1. Ti6CoPt (I4/mmm): GGA-PBEsol energy of formation -0.35 eV per atom
2. Co3PdPt2 (Amm2): EAM (force field) bulk modulus 219 GPa
3. SrCuMnGe2 (I-4m2): r²SCAN net moment 0.80 μB per atom
4. AuGaSSe (P3m1), on the lattice of InGaSSe: rev-vdW-DF2 elastic constant C44 2.20 GPa
5. silver bismuth sulfide (AgBiS2) (P4mm): r²SCAN density 6.775 g/cm³, mean distance to the nearest neighbour 2.542 Å, lattice constant a 3.965 Å, lattice constant c 5.938 Å, mean distance from the Bi site to its first shell of neighbours 2.488 Å [observed: AgBiS2 (matildite, P-3m1): density = 6.99 g/cm³ (calculated from cell, X-ray)]
6. Sn3In6Te11Se (Cm): r²SCAN+rVV10 density of states within about 0.4 eV of the Fermi level 0.258 states/eV per atom
7. Sc3AlIn2F14 (Imm2): N12-SX calculated smallest direct gap 4.696 eV, median energy of the optical transitions 10.04 eV
8. In2Al4P5Sb (P3m1), biaxially strained by +1% in the (10-10) plane: HSE lattice constant c 20.07 Å, density 3.570 g/cm³, mean distance to the nearest neighbour 2.432 Å, shortest distance from P to its first shell of neighbours 2.370 Å, longest distance from P to its first shell of neighbours 2.559 Å, strain normal to the (10-10) plane -0.668 %
9. CrRhNi2 (F222), biaxially strained by -2.4% in the (001) plane: LDA density of states within about 0.4 eV of the Fermi level 1.303 states/eV per atom, largest spin moment on one atom 0.923 μB
10. Sn2Pb2HgS5 (Cm): PET-OMat-S (machine-learned potential) volume 25.6 Å³ per atom
11. FePtNi14 (Amm2): PET-OMat-S (machine-learned potential) volume 11.2 Å³ per atom
12. arsenic trisulfide (As2S3) (P21/m): GGA-PBEsol volume 21.3 Å³ per atom [observed: As2S3 (P21/c): volume = 23.14 Å³/atom (diffraction)]
13. ordered SnTe0.25S1.75 (P3m1), biaxially strained by +3% in the (0001) plane: HSE06+D3(BJ) calculated band gap 1.58 eV
14. NiAgPd2Sn2 (P3m1): MACE-MPA-0 (machine-learned potential) energy of formation -0.30 eV per atom
15. ordered Si0.2Ge0.8 (R-3m): GW (G0W0@HSE06) calculated smallest direct gap 1.229 eV [observed: Si0.2Ge0.8 (hexagonal (lonsdaleite, 2H) random alloy, P63/mmc): band gap = 0.57 eV (nanostructure, 4 K, photoluminescence)]
16. TaFe6Ga (P4/mmm): SCAN+rVV10 (remark: doubtful: it includes the strain energy of another functional's geometry) energy of formation -0.08 eV per atom
17. Cs2InH4F (P4/mmm): r²SCAN+D3(BJ) hole mass (harmonic mean over directions) 0.793 m_e
18. RbKMgSnTe4 (P4222): HSE density 4.658 g/cm³, mean distance to the nearest neighbour 3.020 Å, lattice constant a 8.771 Å, lattice constant c 7.212 Å
19. Cu2SnTe3 (Imm2): PET-OMat-S (machine-learned potential) energy of formation -0.15 eV per atom [observed: Cu2SnTe3 (phase not stated): formation enthalpy = -118.7 kJ/mol (298 K, EMF)]
20. CsMg4PAs2 (P4/mmm): DD-r²SCANH calculated band gap 2.18 eV
21. BaPdF5 (Immm), biaxially strained by +1% in the (001) plane: r²SCAN lattice constant a 4.434 Å, lattice constant b 6.782 Å, lattice constant c 8.920 Å, density 4.194 g/cm³, mean distance to the nearest neighbour 2.070 Å, shortest distance from Ba to its first shell of neighbours 2.524 Å
22. CoPtF6 (P-31c): r²SCAN net moment 0.38 μB per atom
23. CsHgN3O6 (R3), -4.5% biaxial strain in the (0001) plane: r²SCAN calculated smallest direct gap 2.462 eV
24. Ti2CoPtSi2 (R3m): GGA-PBEsol elastic constant C33 229.6 GPa, elastic constant C44 16.01 GPa, Poisson's ratio (Hill average) 0.417, longitudinal speed of sound in a polycrystal 5.282 km/s, transverse speed of sound in a polycrystal 1.988 km/s, elastic Debye temperature 268.7 K
25. PtAgIr6 (P4/mmm): SevenNet-0 (machine-learned potential) shear modulus (Hill average) 69.91 GPa, Young's modulus (Hill average) 195.2 GPa, elastic constant C11 371.2 GPa, elastic constant C12 288.1 GPa, elastic constant C13 283.8 GPa, elastic constant C33 363.4 GPa
26. LaNiO3 (Imma): EV93 density of states within about 0.2 eV of the Fermi level 0.318 states/eV per atom
27. BeCdSe2 (I-42d): r²SCAN elastic constant C13 51.28 GPa, elastic constant C33 79.49 GPa, elastic constant C44 39.25 GPa, Poisson's ratio (Hill average) 0.301, longitudinal speed of sound in a polycrystal 4.465 km/s, transverse speed of sound in a polycrystal 2.383 km/s
28. C5H5FIN (P21/m): r²SCAN+D3(BJ) energy of formation -0.29 eV per atom
29. ordered Zr4CuAs0.5P0.5 (P4/m): GGA-PBEsol volume 18.6 Å³ per atom
30. ordered InP0.4As0.6 (I-4m2), biaxially strained by -0.8% in the (110) plane: SOGGA11 energy relative to the unstrained cell 0.711 meV/atom, mean in-plane stress, positive in tension -0.485 GPa
31. CaFe2Si2 (I4/mmm), -2% uniaxial strain along [001]: LDA (remark: doubtful) energy relative to the unstrained cell 1.778 meV/atom, uniaxial stress, positive in tension -2.348 GPa
32. gurimite (barium orthovanadate): DD-RSH-CAM calculated band gap 7.09 eV [observed: band gap = 3.8 eV (powder, diffuse reflectance)]